DFT results

DFT-PBEsol run on Ni2In-type Zr2Al, (11-20) slab, 9.7 Å film finished: computed electronic band gap = 0.00 eV [experiment: bulk Zr2Al (phase not stated): band gap 0 eV (metallic, no gap)]
DFT-PBEsol run on ScAlN2 [R-3m], (11-20) surface, 7.6 Å film finished: ionisation energy = 3.71 eV
PBE+D3(BJ) run on CuSnO2 [P4mm], atomically thin sheet, 3 layers finished: average nearest-neighbour interatomic distance = 2.028 angstrom, thickness between the outermost atoms = 10.02 angstrom, average layer-to-layer distance = 4.237 angstrom
DFT-PBE run on Sc2O3 [R-3c], (0001) slab, 4.7 Å film (remark: doubtful: it includes the strain energy of another functional's geometry) finished: surface energy σ = 1.45 J/m2
DFT-PBEsol run on η2-AlCu, (100) slab, 15.7 Å film finished: average nearest-neighbour interatomic distance = 2.440 angstrom, distance between the top and bottom atomic planes of the slab = 14.37 angstrom, minimum nearest-neighbour distance = 2.328 angstrom
DFT-PBE run on zinc-blende MgSe [F-43m], (110) slab, 4.2 Å film (remark: doubtful: it includes the strain energy of another functional's geometry) finished: surface energy σ = 0.40 J/m2
HSE06@PBE run on β-Ge3N4, (0001) slab, 7.7 Å film finished: computed electronic band gap = 1.95 eV
DFT-r2SCAN run on Mg5ZnO6 [P-6m2], neutral O vacancy defect (site 4 of 4), 36-atom cell, from the pure elements finished: formation energy E_f = 5.08 eV
revTPSS run on 2H-WSSe, atomically thin sheet, 4 layers (remark: doubtful: the gap is so narrow that the bands may be crossed or inverted) finished: computed direct band gap = 0.244 eV [experiment: WSSe (alloy, P63/mmc): optical gap 1.77 eV (1 layer, micro-photoluminescence peak)]
PET-MAD-S 1.6 (machine-learned potential) run on Hf2S [P63/mmc], Ta atom occupying a Hf lattice site, 1 in 16 finished: ΔE_sub = 0.90 eV
PET-OMAD-S (machine-learned potential) run on YTaC2 [R-3m], (10-10) slab, 4.7 Å film finished: surface energy σ = 3.29 J/m2
PET-OMat-S (machine-learned potential) run on Ti2BC [P21/m], (100) surface, 4.4 Å film finished: surface energy σ = 1.59 J/m2
revTPSS run on Pb5S4Se [C2/m] (remark: doubtful: it includes the strain energy of another functional's geometry) finished: enthalpy of formation = -0.56 eV/atom
DFT-PBE run on Ta2NbWAl12 [Pmmm] finished: N(E) within ~0.4 eV of E_F = 0.239 states/eV per atom
DFT-r2SCAN run on Li3PS2Se2 [P-421m], neutral antisite Li on the Se sublattice, 32-atom cell (remark: doubtful) finished: cell spin magnetic moment = 0.333 μ_B, largest on-site spin moment = 0.063 μ_B
DFT-PBE run on IrPtCu2Al8 [P422] finished: N(E) within ~0.4 eV of E_F = 0.375 states/eV per atom, highest Gamma-point phonon wavenumber of the calculated cell = 325.2 cm^-1, ΔH_mix relative to PtCuAl4 (I422) and IrCuAl4 (I422) = -1.645 meV per atom
PBE+D3(BJ) run on laitakarite (Bi4Se3), neutral Bi vacancy defect (next to 3 Bi and 3 Se), under +0.8% of biaxial strain in the (0001) plane, 28-atom cell finished: average displacement of first-nearest-neighbor atoms away from the defect site = -0.151 angstrom, maximum host-atom displacement = 0.288 angstrom
rev-vdW-DF2 run on Mo2S2SeTe [P3m1], neutral Te self-interstitial, 24-atom cell, from the pure elements (remark: doubtful: the cells may differ in a second way, such as a distortion that only some of them made, so their differences needn't come from the stated change) finished: formation energy E_f = 3.31 eV
DFT-PBEsol run on PbGeC2 [P-4m2], neutral H interstitial, 32-atom cell, from the pure elements finished: formation energy E_f = 1.22 eV
DFT-PBEsol run on In2O3, (0001)-oriented film, about 10 Å thick, with Sc for the outermost In finished: average nearest-neighbour interatomic distance = 2.079 angstrom, thickness between the outermost atoms = 7.226 angstrom, substituent–host NN distance in the slab = 2.003 angstrom
PBE+D3(BJ) run on wurtzite ZnSe [P63mc], (10-10) slab, 3.4 Å film finished: electron affinity (EA) = 3.03 eV [experiment: ZnSe (cubic, F-43m): electron affinity 4.09 eV]
SevenNet-l3i5 (machine-learned potential) run on RuNiAl3 [I4mm] finished: cell volume per atom = 13.4 Å³ per atom
r2SCAN+D3(BJ) run on AlBNP [P-6m2], Si atom occupying an Al lattice site, 11.1% Si finished: unit-cell parameter a = 3.136 angstrom, unit-cell edge length c = 6.650 angstrom, average distance from the dopant site to its 3 nearest neighbors = 1.701 angstrom, change in cell volume per atom = -3.617 %
DFT-r2SCAN run on YGe2InTe5 [P3m1], neutral Ge vacancy defect (site 1 of 2), 36-atom cell, from the pure elements (remark: doubtful: it includes the strain energy of another functional's geometry) finished: formation energy E_f = 0.39 eV